First-principles data

formula  symmetry  observed  functional  V/N [Å^3/atom]
La4 Sb1 Sn2  #122  -  r2SCAN  33.7
C15H11CuN11  P-1  -  r2SCAN+rVV10  10.3
Au8 Cu1 Pt2  #12  -  r2SCAN  16.6
Cs3LaDy2Se6  C2/m  -  r2SCAN+rVV10  33.1
Ni4 P3 Sc1  #123  -  r2SCAN  12.4
TiW4B6  Cmmm  -  r2SCAN  9.8
Cs2LiAcBr6  P21/c  -  r2SCAN+rVV10  36.5
In3 Ni1 Rh2  #164  -  r2SCAN  16.1
Ga2 Mn1 S2 Se2  #1  -  r2SCAN  23.5
Bi1 Mg14 Si1  #187  -  r2SCAN  22.2
Fe2Ru4GaAl  P4/mmm  -  r2SCAN  13.1
BaCuP2O7  P-1  volume 12.84 Å³/atom (diffraction)  r2SCAN+U  13.0
Au2 Mg2 Sn2 Sr1  #166  -  r2SCAN  23.9
C8H8N2O2  P-1  volume 9.07 Å³/atom (90 K, diffraction)  r2SCAN+rVV10  8.4
Hf2V3Ru  R-3m  -  r2SCAN  16.1
Ni6PdPt12  R-3  -  r2SCAN  14.0
Al1 Ca3 Mg2  #123  -  r2SCAN  29.2
Al2 Bi1 Y6  #71  -  r2SCAN  28.8
At1 La2 N1 O1  #12  -  r2SCAN+rVV10  24.7
In1 Mn2 Zr3  #123  -  r2SCAN  20.1
Mo1 Ti1 V2  #71  -  r2SCAN  14.8
Cu1 Pt1 S2  #53  -  r2SCAN  18.3
La2Ni3Ga2  Cmcm  -  r2SCAN  18.6
Fe1 Ga2 O6 Sn1  #1  -  r2SCAN+U  10.6
At2 Te2 Th1  #12  -  r2SCAN+rVV10  42.1
Bi2 N1 Sr4  #139  -  r2SCAN+rVV10  31.9
Nb1 Ni1 Zn2  #123  -  r2SCAN  13.7
Au1 Rh1 Te4  #12  -  r2SCAN+rVV10  25.4
Mg2 Pt3 Ti2  #160  -  r2SCAN  16.9
RbAgThS3  Cmcm  -  r2SCAN+rVV10  26.8
Fr1 Pt1 Sb1  #14  -  r2SCAN+rVV10  34.9
Ag1 Ca4 Mg1  #216  -  r2SCAN  33.5